TM predicts that Co2Rh2Y4BC (I4/mmm) has an electronic density of states near the Fermi level (within about 0.2 eV) of 0.514 states/eV per atom, a spin polarisation of the electronic states near the Fermi level of -14.28 % and a largest on-site spin moment of 0.747 μ_B.
MS-B86bl gives PdUAs2 (P4/nmm) an electronic density of states near the Fermi level (within about 0.2 eV) of 1.403 states/eV per atom, a spin polarisation of the electronic states near the Fermi level of 78.47 % and a largest on-site spin moment of 1.406 μ_B. Measurements on PdUAs2 (P4/nmm) find an ordered moment of 1.69 μB (for U, 8.7 K, neutron diffraction).